With PBE, we obtain for GdSeF in P4/nmm a cell volume per atom of 18.6 Å³/atom.

Calculations on MgZnSi2P4 in C2 with r2SCAN yield a cell volume per atom of 19.9 Å³/atom.

Calculations on RbAlF4 (rubidium tetrafluoroaluminate) in P4/mmm with r2SCAN yield a cell volume per atom of 14.2 Å³/atom. Measurements on RbAlF4 (P4/mbm) find a volume of 13.75 Å³/atom (diffraction).

Calculations on Li2CoSiO4 (lithium cobalt orthosilicate) in I-42m with r²SCAN+U yield a cell volume per atom of 10.1 Å³/atom.